CsBa2SnS4Cl (I4/mcm) by HSE06 hybrid DFT -> calculated bandgap 3.37 eV; vs observed: CsBa2SnS4Cl (α, monoclinic): band gap = 2.6 eV
Lu2O2S (P-3m1) by r2SCAN meta-GGA -> calculated bandgap 3.53 eV; vs observed: optical gap = 4.48 eV (at an unstated temperature, by diffuse reflectance, on a powder)
KAc5Bi4S2 (P-3m1) by HSE06 hybrid DFT -> calculated bandgap 0.29 eV
beryllium polyphosphate (BeP2O6) (P6/mcc) by DD-r2SCANH -> calculated bandgap 11.50 eV
CaMoF6 (Fm-3m) by r2SCAN+U -> calculated bandgap 1.93 eV
divanadium pentoxide (V2O5) (I213) by HSE06 hybrid DFT -> calculated bandgap 4.58 eV; vs observed: V2O5 (Pmmn): band gap = 2.2 eV (indirect)
SrZrTeSe2 (Pnma) by r2SCAN+D3 -> calculated bandgap 0.16 eV
NpCuPO (P4/nmm) by r2SCAN meta-GGA -> calculated bandgap 0.00 eV